First-principles data

According to HISS, HgNa2SiS4 [I-42m] (ε_[110] = -1.5%, uniaxial) (remark: without LO-TO splitting) has a highest zone-center phonon frequency of 560 cm⁻¹.
In experiments on Zn3MoN4 (Pmn21), a = 6.549, b = 5.673, c = 5.311 Å (295 K, diffraction, on the paper's own axes). At the r²SCAN level, Zn3MoN4 [Pmn21] (-3% biaxial strain in the (001) plane) shows a lattice constant a of 6.304 Å, a lattice constant b of 5.454 Å, a lattice constant c of 5.420 Å, a density of 6.204 g/cm³, a mean distance to the nearest neighbour of 1.905 Å and a shortest distance from Mo to its first shell of neighbours of 1.851 Å.
At the DD-RSH-CAM level, elpasolite LuNaCs2F6 shows a calculated band gap of 13.06 eV.
According to r²SCAN, Ga2Cu3Ag [P3m1] has a resistivity from phonons at 300 K (in the basal plane) of 7.786 μΩ cm, a resistivity from phonons at 300 K (along c) of 9.228 μΩ cm, an electron-phonon coupling constant λ of 0.481 and an electrons' mean free path at 300 K of 10.76 nm.
At the r²SCAN-L level, Ga2Ag3Ca [Cmmm] (-2% biaxial strain parallel to (001)) shows a calculated band gap of 0.00 eV.
At the GGA-PBEsol level, KNaZnO2 [C2/c] shows a formation energy of -1.38 eV per atom.
At the r²SCAN+D3(BJ)-ATM level, Ti2BiNaO6 [P4mm] shows a formation energy of -2.67 eV per atom.
At the optB86b-vdW level, ZrTiGe [Ima2] (lattice fixed to that of TiNbGe) shows a density of states within about 0.2 eV of the Fermi level of 0.553 states/eV per atom.
When unstrained GaN (P63mc) is measured, the volume is 11.52 Å³/atom (diffraction). According to DFT-LDA, zinc-blende GaN [F-43m] (-1.2% biaxial strain parallel to (110)) has a volume of 11.0 Å³ per atom.
According to MS-PBEl, Al4ScN5 [I-4m2] has a volume of 11.4 Å³ per atom.
According to SOGGA, Ga2NbMg [P4/mmm] has a volume of 16.1 Å³ per atom.
According to GGA-PBEsol, B5N3As2 [Imm2] (remark: doubtful) has a refractive index at 589 nm of 2.865.